Calculated properties

We ran PW91 on GeCo (Pm-3m) and found that its electronic density of states near the Fermi level (within about 0.2 eV) is 0.654 states/eV per atom, its average electron speed at the Fermi level is 3.643 10⁵ m/s, its near-E_F spin polarization is -36.95 % and its maximum atom-resolved spin moment is 0.752 Bohr magnetons.
We ran DFT (LDA) on CoAg (R-3m) (+2.25% uniaxial strain along [0001]) and found that its electronic density of states near the Fermi level (within about 0.2 eV) is 1.192 states/eV per atom, its average electron speed at the Fermi level is 3.120 10⁵ m/s, its near-E_F spin polarization is -74.07 %, its maximum atom-resolved spin moment is 1.657 Bohr magnetons, its E_strained − E_unstrained is 4.503 meV/atom and its uniaxial normal stress (compression negative) is 4.916 GPa.
We ran optB88-vdW on B2 CdY and found that its electronic density of states near the Fermi level (within about 0.2 eV) is 1.229 states/eV per atom and its average electron speed at the Fermi level is 2.887 10⁵ m/s.
We ran DFT-r2SCAN on SrAl2Si2 (P-3m1) and found that its electronic density of states near the Fermi level (within about 0.2 eV) is 0.088 states/eV per atom and its temperature of fusion (T_fus) is 1296 K. When it is measured, the melting point is 1293 K (thermal analysis).
When TiCuAl2 (P4/mmm) (on the lattice of CoCuAl2) is calculated with DFT-r2SCAN, the electronic density of states near the Fermi level (within about 0.2 eV) is 0.362 states/eV per atom and the average electron speed at the Fermi level is 5.822 10⁵ m/s.
We ran DFT-PBE on RuCo2Cu (Cm) (remark: doubtful) and found that its electronic density of states near the Fermi level (within about 0.2 eV) is 1.129 states/eV per atom.
When SbTaS4 (P3m1) is calculated with SCAN, the electronic density of states near the Fermi level (within about 0.2 eV) is 0.522 states/eV per atom.
We ran DFT-PBE on Hf2WMo2C5 (R-3m) (-2% biaxial strain in the (0001) plane) and found that its electronic density of states near the Fermi level (within about 0.2 eV) is 0.479 states/eV per atom.
We ran DFT-PBEsol on a 2D sheet of ReMoS4 (-0.8% uniaxial strain in its plane, at right angles to a shortest lattice vector) and found that its electronic density of states near the Fermi level (within about 0.2 eV) is 0.503 states/eV per atom, its E_strained − E_unstrained is 0.606 meV/atom and its σ_2D (uniaxial, tensile positive) is -0.736 N/m.
When Ni4GeSi3 (Pm) (-2% biaxial strain in the (001) plane) is calculated with PW91, the electronic density of states near the Fermi level (within about 0.2 eV) is 0.299 states/eV per atom.
When CoCu (R-3m) (+0.75% uniaxial strain along [11-20]) is calculated with MS2, the electronic density of states near the Fermi level (within about 0.2 eV) is 0.469 states/eV per atom, the average electron speed at the Fermi level is 5.704 10⁵ m/s, the near-E_F spin polarization is -33.88 % and the maximum atom-resolved spin moment is 1.817 Bohr magnetons.
When CrTaO2S2 (Cmmm) (on the lattice of CrVO2S2) is calculated with DFT-PBE, the electronic density of states near the Fermi level (within about 0.2 eV) is 0.369 states/eV per atom, the near-E_F spin polarization is 39.61 % and the maximum atom-resolved spin moment is 2.552 Bohr magnetons.
We ran WC on MnP-type nickel monosilicide (Pnma) (-3% biaxial strain in the (010) plane) (remark: doubtful: the k-mesh, or the interpolation on it, may be too coarse) and found that its electronic density of states near the Fermi level (within about 0.2 eV) is 0.231 states/eV per atom.
We ran DFT-PBE on MnVN2 (R-3m) and found that its electronic density of states near the Fermi level (within about 0.2 eV) is 0.703 states/eV per atom, its average electron speed at the Fermi level is 3.528 10⁵ m/s, its near-E_F spin polarization is 9.72 % and its maximum atom-resolved spin moment is 2.636 Bohr magnetons.
We ran rev-vdW-DF2 on SbBN2 (Pmmn) (at 3 GPa) and found that its electronic density of states near the Fermi level (within about 0.2 eV) is 0.278 states/eV per atom.
We ran DFT-r2SCAN on Ba3P (P63/mcm) (at 2 GPa) and found that its electronic density of states near the Fermi level (within about 0.2 eV) is 1.173 states/eV per atom.
We ran DFT (LDA) on YbZrWO6 (P4mm) and found that its electronic density of states near the Fermi level (within about 0.2 eV) is 0.593 states/eV per atom.
When TiPt2PdSi4 (Pm) (-3% biaxial strain in the (001) plane) is calculated with AM05, the electronic density of states near the Fermi level (within about 0.2 eV) is 0.570 states/eV per atom.
When TaReS3Se (P3m1) is calculated with PBE+D3(BJ), the electronic density of states near the Fermi level (within about 0.2 eV) is 0.734 states/eV per atom.
We ran DFT-PBE on Nb4ZrN5 (R-3m) and found that its electronic density of states near the Fermi level (within about 0.2 eV) is 0.430 states/eV per atom.
We ran DFT-PBE on CoCuSnBi (P3m1) (on the lattice of AuCuSnBi) and found that its electronic density of states near the Fermi level (within about 0.2 eV) is 0.820 states/eV per atom, its average electron speed at the Fermi level is 3.593 10⁵ m/s, its near-E_F spin polarization is -7.99 % and its maximum atom-resolved spin moment is 0.261 Bohr magnetons.
We ran DFT-PBEsol on Ga4As (P-43m) and found that its electronic density of states near the Fermi level (within about 0.2 eV) is 0.383 states/eV per atom.
When rock-salt ZrC (Fm-3m) is calculated with TPSS, the electronic density of states near the Fermi level (within about 0.2 eV) is 0.151 states/eV per atom and the average electron speed at the Fermi level is 5.719 10⁵ m/s.
When WZrSeTe3 (P3m1) is calculated with MS2, the electronic density of states near the Fermi level (within about 0.2 eV) is 0.294 states/eV per atom.